DFT results

r²SCAN run on trigonal GeSi5C5Sn in P3m1, biaxially strained by +1.6% in the (0001) plane finished: unit-cell parameter a = 3.295 Å, c-axis lattice parameter = 16.50 Å, ρ = 4.194 g/cm3, mean NN distance = 1.947 Å, shortest C–neighbor distance in the first coordination shell = 1.837 Å, distance from C to its farthest first-shell neighbor = 2.199 Å
GGA-PBEsol run on Hf2PtPd in P4/mmm finished: E_f = -0.8 eV/atom
MACE-MPA-0+D3(BJ) (machine-learned potential) run on monoclinic Y2O2IBr in C2/m finished: volume per atom = 22 Å^3/atom
rVV10 run on monoclinic Cd3NCl2I in Pm finished: volume per atom = 27 Å^3/atom
GGA-PBEsol run on KAuC2 in P42/mmc, -1.2% biaxial strain in the (001) plane finished: volume per atom = 24 Å^3/atom
HSE run on SrMgRh2N2 in P4/mmm finished: theoretical E_gap = 0.0 eV
GGA-PBEsol run on hexagonal Zn2Y in P-62m finished: E_f = -0.4 eV/atom; vs measured: Zn2Y (Imma): formation enthalpy -143.8 kJ/mol (powder, 298 K, zinc vapour pressure by dew point)
MN15-L run on α-oxygen, pressurized to 1.5 GPa finished: largest local magnetic moment (spin contribution) = 0.838 μ_B